First-principles data

Task: estimate the MACE-MPA-0 (machine-learned potential) result for IrGa2 (Immm).
Answer: formation energy -0.38 eV per atom

Task: estimate the HISS+SOC result for Al2 K1 Rb1 Se4 (No. 6).
Answer: theoretical band gap 3.92 eV

Q: What does DD-r²SCANH give for F1 H1 O1 (No. 19)?
A: The theoretical band gap is 11.06 eV.

Task: estimate the LDA result for Bi1 Cs1 Na2 (No. 59) (-1.5% [010] uniaxial strain).
Answer: density of states within about 0.2 eV of the Fermi level 0.173 states/eV per atom

Task: estimate the DSH result for zinc-blende aluminum nitride.
Answer: theoretical smallest direct gap 6.232 eV
As measured, AlN (F-43m) has a smallest direct gap of 5.93 eV (film, spectroscopic ellipsometry).

Q: What does optB86b-vdW give for Ga1 N2 Sb1 Sc4 (No. 187)?
A: The volume is 16.2 Å³ per atom.

Task: estimate the HSEsol result for Ga1 Li1 Ti1 Zn1 (No. 47) (constrained to the MgTiZnGa lattice).
Answer: theoretical band gap 0.00 eV

Task: estimate the r2SCAN result for Na2 O4 Rb1 Sb1 (No. 121) (biaxial ε_∥ = +2%, (001) plane).
Answer: energy relative to the unstrained cell 3.760 meV/atom and mean in-plane stress, positive in tension 1.762 GPa